DFT results

compound & space group & case & method & remark & ω_max(Γ) [cm^-1] & lab value \\
\hline
YScCuAg & P4mm & - & PET-MAD-S 1.6 (machine-learned potential) & without LO-TO splitting & 201 & - \\
MgCdSeTe & R3m & - & BEEF-vdW & without LO-TO splitting & 230 & - \\
delafossite PdCoO2 & R-3m & +0.8% biaxial strain in the (10-10) plane & DFT-r2SCAN & without LO-TO splitting & 698 & unstrained PdCoO2 (delafossite, R-3m): highest zone-centre phonon = 730 cm⁻¹ (single crystal) \\
LaPd4Cu & Cmmm & - & PET-OMat-S (machine-learned potential) & without LO-TO splitting & 250 & - \\
Sn4SSe3 & R-3m & - & vdW-DF-C09 & without LO-TO splitting & 207 & - \\
Cd2Ni3Si & R-3m & - & SevenNet-0 (machine-learned potential) & without LO-TO splitting & 342 & - \\
Ru2Ni2GeSi & P4mm & - & MACE-MPA-0 (machine-learned potential) & without LO-TO splitting & 311 & - \\
CoPdAg2In & P3m1 & - & DFT-HSE06 & without LO-TO splitting & 212 & - \\